Compound; Symmetry; Case; Theory; Remark; Result; experiment
LaRuGe; Pnma; -; r²SCAN; -; theoretical band gap Eg 0.0 eV; -
MoP2; Cmc21; -; r²SCAN; -; "modulus of rigidity 135 GPa; Young's modulus 325 GPa"; -
ZnTaCN; P3m1; -; HSE; -; theoretical band gap Eg 0.6 eV; -
Pd7BaClF15(210) surface; Pm; -; r²SCAN; may be polar; surface energy per unit area 0.5 J/m²; -
CoCaC2; Amm2; -; r²SCAN; -; net magnetic moment μ 0.0 μB per atom; -
Ag2Cd2P3S9; C2; (001) surface; r²SCAN; -; surface energy per unit area 0.0 J/m²; -
Be2GeSiP4; I-42m; -; HSE06+D3; -; cell volume per atom 16 Å3/atom; -
Y3Sc2Pt3; P63/mcm; -; r²SCAN; -; theoretical band gap Eg 0.0 eV; -
Hf2PbO6(100) surface; P42/mnm; -; r²SCAN+rVV10; -; surface energy per unit area 1.5 J/m²; -
PdNi3B2; Fmm2; -; r²SCAN; -; B0 253 GPa; -
Ti5Si3; P63/mcm; -; GGA-PBEsol; -; formation energy -0.8 eV atom⁻¹; formation enthalpy = -580 kJ/mol (298 K)
GaAsO3; C2/c; -; r²SCAN+rVV10; -; formation energy -1.6 eV atom⁻¹; -
tetragonal CoRh2Sb; -; -; r²SCAN; -; net magnetic moment μ 0.6 μB per atom; saturation moment per atom = 0.65 μB (tetragonal D0_22 Heusler, single crystal, 2 K, magnetometry)
CsAg2VSeS3; P1; -; r²SCAN+rVV10; -; cell volume per atom 27 Å3/atom; -
TiBiLiO4(100) surface; P2/c; against: CdTe; band alignment (HSE06, as a correction to r²SCAN+rVV10); -; "HSE06 CBO vs. CdTe at the lowest-energy facet 2.49 eV; hybrid-functional (HSE06) hole barrier ΔEv from CdTe for the most stable surface -0.49 eV; HSE06 min(CBO, VBO) vs. CdTe -0.49 eV"; -
ZrTl2S3; P21/m; -; HSE; -; "theoretical lowest direct bandgap 1.43 eV; theoretical fundamental gap including spin–orbit effects 1.41 eV"; -